Calculated properties

We ran r²SCAN on CaLaMg2Ag4 (space group R-3m) and found that its average volume per atom is 22.7 Å3/atom.
When PbSn(AsO₄)₂ (space group C2/m) is calculated with r²SCAN, the average volume per atom is 14.5 Å3/atom.
When NiPt₄Zn₅ (space group P4/mmm) is calculated with r²SCAN, the average volume per atom is 13.7 Å3/atom.
We ran r²SCAN on La₂Pt₄AlSn₃ (space group P4̄m2) and found that its average volume per atom is 22.0 Å3/atom.
When MnRh₂Ir₈ (space group C2/m) is calculated with r²SCAN, the average volume per atom is 14.0 Å3/atom.
When Y₄W₂Ge₃C₃ (space group C2/c) is calculated with r²SCAN, the average volume per atom is 17.1 Å3/atom.
When Sm3TbO6 (space group R-3) is calculated with r²SCAN, the average volume per atom is 16.1 Å3/atom.
We ran r²SCAN on Ru₅GaGe₄ (space group P4/mmm) and found that its average volume per atom is 13.6 Å3/atom.
We ran r²SCAN on SrCu₇O₁₂ (space group Im3̄) and found that its average volume per atom is 9.6 Å3/atom.
When TmAsS (space group Pnma) is calculated with r²SCAN, the average volume per atom is 19.9 Å3/atom.
When Ba₂Zn₃Al₂ (space group C2/m) is calculated with r²SCAN, the average volume per atom is 25.0 Å3/atom.
Experiment gives TbCo2Ge2 (I4/mmm) a volume of 16.00 Å³/atom (diffraction). When TbCo2Ge2 (space group I4/mmm) is calculated with r²SCAN, the average volume per atom is 15.8 Å3/atom.
When MnAu₇ (space group I4/mmm) is calculated with r²SCAN, the average volume per atom is 17.3 Å3/atom.
When Rh2GeAs (space group P21/m) is calculated with r²SCAN, the average volume per atom is 15.3 Å3/atom.
When LaAm₃N₄ (space group Cmmm) is calculated with r²SCAN, the average volume per atom is 16.3 Å3/atom.
When NaPuW₂O₈ (space group I4̄) is calculated with r2SCAN+U, the average volume per atom is 13.4 Å3/atom.